At the LDA level, Ga3Sc5 [P6_3/mcm] shows a lattice constant a of 7.916 Å and a lattice constant c of 5.776 Å. Experimentally, it has a = 8.067, c = 6.036 Å (Si3Mn5 type).
At the RPBE level, filled skutterudite Fe4CaSb12 shows a lattice constant a of 9.276 Å. Experimentally, Fe4CaSb12 (Im-3) has a = 9.14 Å (powder, 3 K, diffraction).
At the r2SCAN0 level, Na2Ta4O11 [R-3c] shows a lattice constant a of 6.176 Å and a lattice constant c of 36.492 Å. In the lab, it shows a = 6.208, c = 36.659 Å (hexagonal).
At the r2SCANh level, anti-NiAs-type chromium monohydride shows a lattice constant a of 2.906 Å and a lattice constant c of 4.674 Å. Experimentally, CrH (P63/mmc) has a = 2.719, c = 4.433 Å (powder, 8 K, neutron diffraction).
According to SCAN, GaYBa2Te5 [Cmc2_1] has a lattice constant a of 4.485 Å, a lattice constant b of 20.439 Å and a lattice constant c of 14.218 Å. Experimentally, it has a = 4.441, b = 20.035, c = 14.053 Å (153 K, diffraction, on the paper's own axes).
According to r2SCAN+D3, NaOsO3 [Pnma] has a lattice constant a of 5.362 Å, a lattice constant b of 7.539 Å and a lattice constant c of 5.294 Å. Experiment gives it a = 5.384, b = 7.58, c = 5.328 Å (synchrotron powder XRD, on the paper's own axes).
At the PBE level, villiaumite (sodium fluoride) shows a lattice constant a of 4.705 Å. Measurements on it find a = 4.62 Å (298 K, x-ray diffraction).
According to r2SCANh, zirconium silicon sulfide [P4/nmm] has a lattice constant a of 3.552 Å and a lattice constant c of 8.082 Å. In experiments on it, a = 3.544 Å (tetragonal).
According to r2SCANh, bismuth selenoiodide [Pnma] has a lattice constant a of 8.941 Å, a lattice constant b of 4.249 Å and a lattice constant c of 11.029 Å. Experimentally, it has a = 8.707, b = 4.22, c = 10.584 Å (on the paper's own axes).
According to PBEsol, L12 Rh3Nb has a lattice constant a of 3.846 Å. Experiment gives it a = 3.865 Å (L1_2).
According to HSE06, ZnBr2 [I41/acd] (remark: it relaxed far from the starting structure) has a lattice constant a of 12.547 Å and a lattice constant c of 21.378 Å. In experiments on it, a = 11.434, c = 21.8 Å.
According to optB88-vdW, α-vanadium(V) oxide has a lattice constant a of 3.550 Å, a lattice constant b of 11.659 Å and a lattice constant c of 4.327 Å. In experiments on V2O5 (Pmmn), a = 3.564, b = 11.512, c = 4.368 Å (292 K, diffraction, on the paper's own axes).
According to optB86b-vdW, Ba3Dy2P4S16 [Pbcn] has a lattice constant a of 19.026 Å, a lattice constant b of 10.220 Å and a lattice constant c of 12.581 Å. As measured, it has a = 19.112, b = 10.265, c = 12.602 Å (293 K, diffraction, on the paper's own axes).
At the AM05 level, Fe3P [I-4] shows a lattice constant a of 8.875 Å and a lattice constant c of 4.311 Å. In experiments on Fe3P (I-4), a = 9.11, c = 4.46 Å (Fe3P type).
According to PBE, zinc-blende gallium antimonide [F-43m] has a lattice constant a of 6.215 Å. In experiments on it, a = 6.118 Å (zinc blende).
According to r2SCAN+rVV10, C40 niobium disilicide [P6_222] has a lattice constant a of 4.787 Å and a lattice constant c of 6.573 Å. In experiments on NbSi2 (P6222), a = 4.785, c = 6.576 Å (CrSi2 type (C40), X-ray diffraction).
According to r²SCAN, In2Na2SiS6 [Cc] has a lattice constant a of 11.983 Å, a lattice constant b of 7.900 Å, a lattice constant c of 12.316 Å and a cell angle β of 108.23 degrees.
According to revTPSS, CsInTe2 [C2/c] has a lattice constant a of 12.505 Å, a lattice constant b of 12.505 Å, a lattice constant c of 18.386 Å and a cell angle β of 99.77 degrees.
At the BLYP level, B2 OsTi shows a lattice constant a of 3.132 Å. Experimentally, OsTi (Pm-3m) has a = 3.077 Å (B2).
At the r2SCANh level, Ag2PdO2 [Immm] shows a lattice constant a of 3.008 Å, a lattice constant b of 4.538 Å and a lattice constant c of 9.971 Å. As measured, Ag2PdO2 (Immm) has a = 3.008 Å (X-ray powder diffraction, on the paper's own axes).
At the RPBE level, Ag8SnSe6 [Pmn21] (remark: it relaxed far from the starting structure) shows a lattice constant a of 8.106 Å, a lattice constant b of 8.143 Å and a lattice constant c of 11.758 Å. When Ag8SnSe6 (Pmn21) is measured, a = 7.917, b = 7.822, c = 11.045 Å (diffraction, on the paper's own axes).
At the LAK level, Pb3B3O10N [Pnma] shows a lattice constant a of 10.434 Å, a lattice constant b of 8.027 Å and a lattice constant c of 11.338 Å. In experiments on it, a = 10.348, b = 7.891, c = 11.212 Å (293 K, diffraction, on the paper's own axes).
According to B3LYP, copper [Fm-3m] has a lattice constant a of 3.689 Å. In the lab, it shows a = 3.6 Å (fcc, 298 K).
According to r2SCANh, monoclinic zinc tungstate has a lattice constant a of 4.669 Å, a lattice constant b of 5.712 Å, a lattice constant c of 4.901 Å and a cell angle β of 90.59 degrees. Measurements on ZnWO4 (P2/c) find a = 4.689 Å (single crystal, 293 K, single-crystal X-ray diffraction, on the paper's own axes).